Computed values

When unstrained O3Sc2 (Ia-3) is measured, the highest zone-centre phonon is 669 cm⁻¹ (powder, Raman). PBEsol predicts that rhombohedral O3Sc2 (space group R-3c, No. 167) (-3% uniaxial deformation along [1-100], cell otherwise fixed) (remark: without LO-TO splitting) has a highest Γ-point phonon frequency of 668 cm⁻¹.